First-principles data

TaNbSb2O10 (space group #6) by DFT-PBEsol => formation energy -2.05 eV/atom
ScMnAl2O6 (space group #7) by PBE+U => largest spin moment on one atom 3.890 μB
Sr2MnCoO6 (space group #123) by PET-OMat-S (machine-learned potential) (remark: without LO-TO splitting) => highest zone-center phonon frequency 486 cm-1
Bi3SbSe6, sheet by DFT-PBEsol => electron affinity 5.10 eV
Cu2ReMoO6 (space group #148) by rSCAN => density of states within about 0.2 eV of the Fermi level 0.548 states/eV per atom
Cr6CoCu (space group #187) by WC (remark: doubtful: it includes the strain energy of another functional's geometry) => formation energy 0.29 eV/atom
I2O5 (space group #14) by DFT-r2SCAN => mean electron effective mass 0.83 m_e
BaSrHfTiO6 (space group #47) by DFT-r2SCAN (remark: doubtful: it includes the strain energy of another functional's geometry) => formation energy -3.57 eV/atom
SnSi2 (space group #8) by DFT-r2SCAN (remark: doubtful: it includes the strain energy of another functional's geometry) => formation energy 0.14 eV/atom
ordered Hf1.5Ti0.5N (space group #38), +1.2% uniaxial strain along [001] by DFT-PBE => computed band gap 0.00 eV
wurtzite InP (space group #186), +1.6% uniaxial strain along [1-100], other dimensions held by SevenNet-l3i5 (machine-learned potential) (remark: without LO-TO splitting) => highest zone-center phonon frequency 326 cm-1; vs expt.: unstrained InP (zinc blende, F-43m): highest zone-centre phonon = 305 cm⁻¹ (single crystal, 300 K, Raman scattering)
ScTaCl8 (space group #3) by DFT-HSE06 => computed smallest direct gap 3.240 eV
AuReO4 (space group #88) by LAK => computed smallest direct gap 1.204 eV
InGa3Se3S (space group #156), +4.5% uniaxial strain along [1-100] by PBE+D3(BJ) (remark: without LO-TO splitting) => highest zone-center phonon frequency 294 cm-1
ordered Sc0.5In0.5N (space group #166), -1.5% uniaxial strain along [0001] by DFT-r2SCAN => energy relative to the unstrained cell 2.881 meV/atom, uniaxial stress, positive in tension -5.104 GPa
Sc2CS (space group #160) by PET-MAD-S 1.6 (machine-learned potential) => volume 20.0 Å³/atom
BiAuNiSn (space group P3m1) by PET-OMat-S (machine-learned potential) (remark: without LO-TO splitting) => highest zone-center phonon frequency 207 cm-1
YAl2N3 (space group #156) by LAK => volume 13.0 Å³/atom
Sc5InN6 (space group P2/m) by DFT-PBEsol => lowest optical phonon at the zone centre (negative if imaginary) 126.3 cm⁻¹
GaAlB2P4 (space group Pmm2) by DFT-r2SCAN => computed band gap 1.45 eV
W2MoSi6 (space group #21), -2% biaxial strain in the (010) plane by DFT-PBEsol => longest distance from W to its first shell of neighbours 2.662 Å, strain normal to the (010) plane 1.150 %
SnPt3SSe7 (space group P3m1) by PBE+D3(BJ) => density of states within about 0.4 eV of the Fermi level 0.212 states/eV per atom
MgGeN2 (space group #156) by DFT-HSE06 => computed band gap 1.45 eV; vs expt.: MgGeN2 (Pna21): band gap = 4.28 eV (film, optical transmittance)
AgFeAsCl (space group #160) by MACE-MPA-0 (machine-learned potential) (remark: not the ground state; doubtful: it relaxed to a cell whose proportions differ from the given one's by over 8%; without LO-TO splitting) => highest zone-center phonon frequency 236 cm-1
ThCr2Si2-type Co2ScSi2 by DFT-PBEsol => computed band gap 0.00 eV
CdHgTe2 (space group P3m1) by DFT-PBE => volume 36.3 Å³/atom
ZrTi2GeO8 (space group #3), -1.5% uniaxial strain along [010] by DFT-PBE => mean electron effective mass 1.11 m_e
Ba2ScNbO6 (space group P4/mmm) by PBE0 => computed band gap 2.45 eV
BiAlO3 (space group #160) by DFT-PBEsol => mean electron effective mass 0.31 m_e
PrScAgZn (space group #99) by DFT-PBEsol => density of states within about 0.2 eV of the Fermi level 2.628 states/eV per atom, spin polarisation near the Fermi level 70.73 %, largest spin moment on one atom 2.119 μB
CoPd (space group #156) by DFT-PBEsol => volume 12.7 Å³/atom
KF (space group #225), -2% uniaxial strain along [001] by GW (G0W0 from LDA) => computed smallest direct gap 10.24 eV; vs expt.: unstrained KF (NaCl structure, Fm-3m): band gap = 11.0 eV (approximate value)